Computed values

MACE-MPA-0+D3(BJ) (machine-learned potential) gives GaIn2AlO6 (R3, #146) a c44 of 77.28 GPa, a ν_H of 0.309, a polycrystalline longitudinal sound velocity of 6.821 km/s, a polycrystalline transverse sound velocity of 3.586 km/s and an elastic Debye temperature θ_D of 537.0 K.

GGA-PBE gives Pb3V10Si3 (P-62m, #189) a DOS within ~0.4 eV of E_F of 0.861 states/eV per atom.

r²SCAN gives CuIr (R-3m, #166) (initialized in the C2/m phase) a ⟨v_F⟩ of 3.986 10⁵ m/s.

GGA-PBEsol predicts that NbAuK2O4 (P-6m2, #187) (remark: doubtful: the k-mesh, or the interpolation on it, may be too coarse) has a DOS within ~0.2 eV of E_F of 0.151 states/eV per atom.

GGA-PBEsol gives Mg3Zn2CdS3Se3 (P31m) (-2.4% uniaxial strain along [0001]) a m_h* (harmonic average over directions) of 0.347 m₀, an E_strain of 2.697 meV/atom and an applied uniaxial stress (σ > 0 for tension) of -1.493 GPa.

GGA-PBE gives Ti2TaZrSi4 (Pmmm, #47) (under 8 GPa pressure) a DOS within ~0.2 eV of E_F of 0.498 states/eV per atom.

PET-OMat-S (machine-learned potential) gives AlGaSb2 (R3m, #160) a c44 of 25.65 GPa, a ν_H of 0.248, a Vickers hardness (empirical model) of 4.387 GPa, a polycrystalline longitudinal sound velocity of 4.301 km/s, a polycrystalline transverse sound velocity of 2.490 km/s and an elastic Debye temperature θ_D of 264.4 K. Experimentally, Al0.5Ga0.5Sb (alloy, F-43m) has a Knoop hardness of 335 kgf/mm² (polycrystal).

PET-OMat-S+D3(BJ) (machine-learned potential) predicts that HLuO2 (Pa-3, #205) (lattice parameters set to HInO2 values) has a polycrystalline longitudinal sound velocity of 5.496 km/s, a polycrystalline transverse sound velocity of 2.701 km/s and an elastic Debye temperature θ_D of 424.4 K.

GGA-PBE gives Li2CO3 (C2/m) a lattice constant a of 8.696 angstrom, a length of lattice vector b of 4.894 angstrom, a c of 5.430 angstrom, a density ρ of 2.168 g/cm³, an average nearest-neighbor distance of 1.556 angstrom and a conventional unit cell angle β of 101.6 degrees. When Li2CO3 (monoclinic, C2/c) is measured, the density is 2.11 g/cm³.

GGA-PBEsol predicts that lithium manganese phosphate (Pnma, #62) (ε_[001] = +3%, uniaxial) (remark: not the ground state) has a lattice constant a of 10.29 angstrom, a length of lattice vector b of 6.051 angstrom, a c of 4.861 angstrom, a density ρ of 3.441 g/cm³, an average nearest-neighbor distance of 1.714 angstrom and a shortest O–neighbor distance in the first coordination shell of 1.537 angstrom. Experiment gives LiMnPO4 (olivine, Pnma) a = 10.456 Å (powder XRD, on the paper's own axes). Experiment gives unstrained LiMnPO4 (lithiophilite, olivine type, Pnma) a density of 3.44 g/cm³ (calculated from X-ray cell).

GGA-PBE predicts that RhRu3N (Pm-3m, #221) has a B_0 of 281 GPa.

PBE0 predicts that TiTlCsF6 (P3m1, #156) (ε_[11-20] = -3%, uniaxial) has a computed energy band gap of 5.98 eV.

GGA-PBEsol gives Mo4W2TaTi (P4/mmm, #123) ((001) biaxial strain, ε = +0.75%) an out-of-plane strain normal to (001) of -0.535 %.

rSCAN gives Ti8C5 (R-3m) (at 16 GPa) a computed energy band gap of 0.00 eV.

rSCAN predicts that Heusler Ga2IrLi ((001) biaxial strain, ε = -1.5%) has a DOS within ~0.2 eV of E_F of 0.355 states/eV per atom and a ⟨v_F⟩ of 8.664 10⁵ m/s.

PET-OMat-S (machine-learned potential) predicts that Na3AuCl4 (I4/mmm) has an E_form of -1.45 eV atom⁻¹.